Calculated properties

Compound; Symmetry; System; Method; Remark; Result; experimental value
Si2CGe; P3m1; ε_biax = +3% in the (0001) plane; PBEsol; -; average volume per atom 16 Å³ per atom; -
Sn2GeSi; P-4m2; at 4.5 GPa; PBE+D3; without LO-TO splitting; top zone-centre optical mode 357 1/cm; -
Si; Ia-3; -; LDA; -; bulk modulus B0 93 GPa; bulk modulus = 117 GPa (Si-III (bc8), pressure derivative fixed at 5, compression)
Mg2Si; Fm-3m; -; r2SCAN+SOC; -; bulk modulus B0 59 GPa; bulk modulus = 57 GPa
SnGe3; P-4m2; -; PBEsol; -; average volume per atom 26 Å³ per atom; -
ZrTiMoN3; P3m1; -; PET-OMat-S (machine-learned potential); -; formation energy per atom -1.2 eV/atom; -
RbF; Fm-3m; -; PET-MAD-S 1.6 (machine-learned potential); -; average volume per atom 22 Å³ per atom; volume = 22.43 Å³/atom (diffraction)
SiO2; P6222; -; r2SCAN; -; "volumetric mass density 2.433 g cm⁻³; mean NN distance 1.609 Å; c-axis length 5.544 Å; minimum distance from Si to any other atom 1.609 Å"; density = 2533 kg/m³ (β-quartz, high-temperature phase), a = 4.999, c = 5.457 Å (high quartz)